DFT results

formula, space group, theory, result, expt.
C2 Nb1 Si1 Ti2, "P63mc, #186", PET-OMAD-S (machine-learned potential), incompressibility 192 GPa, -
zircon-type LuPO4, I41/amd, DFT (PBEsol), average volume per atom 11.4 Å³ per atom, "volume = 11.44 Å³/atom (298 K, diffraction)"